DFT results

## Cl5Ta (space group C2/m)
HSE06, corrected for spin-orbit coupling results
calculated direct band gap: 4.09 eV

## tetragonal TlSe (space group I4/mcm), on the r2SCAN+rVV10 structure
QSGW results
calculated direct band gap: 1.65 eV
observed: smallest direct gap 0.99 eV (in the basal plane, polarised optical measurement)

## CdP4 (space group P2_1/c)
B3LYP results
calculated direct band gap: 1.95 eV
observed: band gap 0.91 eV

## ilmenite FeTiO3 (space group R-3)
PBE0 results
calculated direct band gap: 3.21 eV